First-principles data

1. tetragonal W₂Ni (I4/mcm, #140): r2SCAN cell volume per atom 14.1 A^3/atom
2. tetragonal Pb₄Fe₃O₈F (P4/mmm, #123), pressurized to 3 GPa: PBEsol (remark: doubtful) cell volume per atom 13.1 A^3/atom
3. trigonal SrPbTeO₆ (P312, #149), in the unit cell of SrSnTeO₆: QSGW theoretical energy band gap 5.47 eV
4. monoclinic NaTiSe₄ (P2₁/c, #14): PBEsol cell volume per atom 23.6 A^3/atom [measured: volume = 23.86 Å³/atom (diffraction)]